Computed values

A neutral Y monovacancy (VY) (site 1 of 2) in In1 Sn5 Y8 in No. 82 (pure-element reservoirs, 28-atom supercell) was studied in HSE (remark: doubtful: it includes the strain energy of another functional's geometry), where its ΔE_f equals 3.02 eV.
Within PBEsol+DMFT, naquite (FeSi) is found to have a max. long-lived d moment (PM state) of 0.291 Bohr magnetons and a largest unscreened (instantaneous) d-shell local moment of 1.621 Bohr magnetons.
In the lab, undoped In2 Li2 S6 Si1 (Cc) shows a band gap of 3.61 eV (powder). A neutral S monovacancy (VS) (site 6 of 6) in In2 Li2 S6 Si1 in No. 9 (44-atom supercell) was studied in optB88-vdW, where its calculated widest band gap in the vicinity of the Fermi level equals 1.983 eV and its calculated energy gap between occupied and unoccupied states equals 1.983 eV.
Co1 In12 Ni3 in No. 38 was studied in r²SCAN, where its energy of mixing ΔE_mix (reference states: CoIn3 and NiIn3, both in space group P42/mnm) equals 1.909 meV/atom.
Ge1 Ni4 S8 Sn1 in No. 216 was studied in HSE, where its density of states N(E) averaged over approximately E_F ± 0.4 eV equals 0.581 states/eV per atom and its energy of mixing ΔE_mix (reference states: Ni2GeS4 and Ni2SnS4, both in space group Fd-3m) equals 5.673 meV/atom.
An ultrathin sheet of At1 Br1 Mg1 in No. 12 (1-layer) was studied in HSEsol, where its calculated direct band gap equals 3.898 eV and its m_h* (harmonic average over directions) equals 0.405 m_0.
A neutral Zr monovacancy (VZr) in Ru1 Zr4 in No. 87 (25-atom supercell) was studied in r²SCAN, where its density of states N(E) averaged over approximately E_F ± 0.4 eV equals 0.984 states/eV per atom.
The (11-20) surface of MoRhCo2 in P3m1 (4.0 Å film) was studied in GGA-PBEsol, where its density of states N(E) averaged over approximately E_F ± 0.2 eV equals 1.257 states/eV per atom, its near-E_F spin polarization equals -33.26 % and its max. atomic spin moment m_s equals 1.930 Bohr magnetons.
An As substitutional on C (AsC) (site 1 of 4) in C4 Ge2 Si5 Sn1 in No. 25 (1/16 substitution) was studied in HSE, where its density of states N(E) averaged over approximately E_F ± 0.4 eV equals 0.078 states/eV per atom.
An Au substitutional on Pd (AuPd) in Ca1 Ge2 Pd1 Pt1 in No. 119 (1/5 substitution) was studied in HSEsol, where its density of states N(E) averaged over approximately E_F ± 0.4 eV equals 0.319 states/eV per atom.
Within r²SCAN, Cd1 Mg4 O6 Zn1 in No. 5 is found to have a m_h* (harmonic average over directions) of 0.950 m_0.
Ag1 W7 in No. 65 was studied in HSE, where its calculated band gap equals 0.00 eV.